Simulation summary

[rev-vdW-DF2] GeSeTe₃Zr in Cmc2₁: calculated smallest direct gap = 0.456 eV
[r2SCAN+D3(BJ)] C₅H₅NO₃ in Pnma, at 1 GPa: calculated smallest direct gap = 4.062 eV
[r²SCAN] AsBr₂Pb₄Sb in I-4m2, +4.5% biaxial strain in the (001) plane (remark: doubtful: the gap is so narrow that the bands may be crossed or inverted): calculated smallest direct gap = 0.332 eV
[GGA-PBEsol] BaO₆PbSn₂ in Pmm2, -3% biaxial strain in the (010) plane: calculated smallest direct gap = 2.149 eV
[r²SCAN] Cs2ScAlF4Cl4 in I4/mmm: calculated smallest direct gap = 4.902 eV
[HSE06] SnGeS4, sheet: calculated smallest direct gap = 2.057 eV
[r²SCAN] Se₃Sr₂ in P-1: calculated smallest direct gap = 1.380 eV
[HSE06] GeHfS₈Zr₂ in C222: calculated smallest direct gap = 1.302 eV
[HSE06] InAl5As4P2 in P3m1: calculated smallest direct gap = 2.492 eV, median energy of the optical transitions = 5.425 eV
[DSH] AgAlTe₄Zn₂ in I-42m: calculated smallest direct gap = 2.299 eV
[GGA-PBEsol] alpha′-Ga₂S₃ in Cc, +1.12% shear strain between [001] and [010]: calculated smallest direct gap = 1.641 eV [lab value: unstrained Ga2S3 (Cc): band gap 3.2 eV]
[HSEsol] CH₈N₄O₄Te in P-1: calculated smallest direct gap = 4.421 eV, hole mass (harmonic mean over directions) = 2.484 m_e
[r2SCAN0] Sb3As5O14 in P-1: calculated smallest direct gap = 4.538 eV
[optB88-vdW] Al₃AsIn₃P₂Sb₃ in P1: calculated smallest direct gap = 0.504 eV
[mTASK] GeSi in P6₃mc: calculated smallest direct gap = 1.690 eV
[HISS] BaS₃Ti in Pm-3m (remark: doubtful): calculated smallest direct gap = 1.018 eV [lab value: BaS3Ti (hexagonal, P63cm): band gap 0.3 eV (approximate value)]
[r²SCAN] HfS₈Sn₃ in P3m1: calculated smallest direct gap = 1.984 eV
[HSE06] Al₆As₆BiIn₂Sb in Cm: calculated smallest direct gap = 0.769 eV
[GW (G₀W₀@HSE06)] CdO₇Si₂Zr in C2: calculated smallest direct gap = 6.555 eV, median energy of the optical transitions = 13.25 eV
[r2SCANh] Ag₂O₃Si in P2₁2₁2₁: calculated smallest direct gap = 1.767 eV
[r²SCAN] GeO₄Si in P-42₁m: calculated smallest direct gap = 3.888 eV
[DD-RSH-CAM] β-NaFeO2-type MgN₂Si: calculated smallest direct gap = 6.869 eV [lab value: MgN2Si (Pna21): smallest direct gap 6.35 eV (film, optical transmittance)]
[HISS] Br₂H₂Si in C2/c, at 6 GPa: calculated smallest direct gap = 6.404 eV
[HSE06+D3] Kr in P6₃/mmc, at 1.5 GPa: calculated smallest direct gap = 8.802 eV, hole mass (harmonic mean over directions) = 1.694 m_e [lab value: Kr (Fm-3m) at ambient pressure: band gap 11.6 eV (exciton series limit in absorption and reflection)]
[GLLB-SC] AsB₃P₂ in Pmm2, at 8 GPa: calculated smallest direct gap = 1.655 eV
[evGW0@r2SCAN] ClFH₄K₆ in C2/m: calculated smallest direct gap = 6.799 eV
[HSE12] Cs2SnCl2At2 in I4/mmm: calculated smallest direct gap = 2.316 eV, hole mass (harmonic mean over directions) = 0.337 m_e
[DSH] ZnSiPBi in Cc: calculated smallest direct gap = 0.896 eV
[PBEsol+U] I₂Yb in Pnma (remark: 4f levels left out): calculated smallest direct gap = 3.216 eV
[vdW-DF2] BiLiO₆Si₂ in R3: calculated smallest direct gap = 3.828 eV
[TM] double perovskite La₂LiO₆Ta, +1.2% shear strain between [100] and [010]: calculated smallest direct gap = 4.012 eV
[HSE06] Li₂MgPbS₄ in I-4: calculated smallest direct gap = 2.607 eV